Simulation summary

compound & symmetry & case & functional & volume [Å³/atom] & expt. \\
\hline
ZrS & P4/nmm & -2.25% biaxial strain in the (001) plane & SevenNet-l3i5 (machine-learned potential) & 17.8 & unstrained ZrS (P4/nmm): volume 19.88 Å³/atom (diffraction) \\